## CdYAsSe (R3m, rhombohedral)
PBEsol results
volume: 31 Å³/atom

## WIr2Cu (I4/mmm)
HSE06 results
volume: 14 Å³/atom

## alpha-PbO2-type germanium oxide
HSE06 results
volume: 9 Å³/atom
expt.: GeO2 (P42/mnm): volume = 9.22 Å³/atom (diffraction)

## Zn4IrCu (I4/mmm, tetragonal)
r2SCAN results
volume: 16 Å³/atom

## La2O2ClI (P4mm, tetragonal)
mBEEF results
remark: doubtful: it relaxed to a cell whose proportions differ from the given one's by over 8%
volume: 25 Å³/atom

## La4Rh4AgAu (C2/m, monoclinic)
HSE06 results
volume: 23 Å³/atom

## L-SbOF (Pnma)
LDA results
volume: 15 Å³/atom
expt.: volume = 16.62 Å³/atom (diffraction)

## Ag4Cu4Bi3Sb (P-43m, cubic)
r2SCAN-L results
volume: 21 Å³/atom

## InAlGe2 (P4/mmm)
rev-vdW-DF2 results
volume: 21 Å³/atom

## MgMoPt6 (P4/mmm)
SOGGA results
volume: 15 Å³/atom

## Au3NbSe3Te (R3m)
PET-OMat-S+D3(BJ) (machine-learned potential) results
volume: 27 Å³/atom

## CuAl5 (P-3m1, trigonal)
HSE06 results
volume: 15 Å³/atom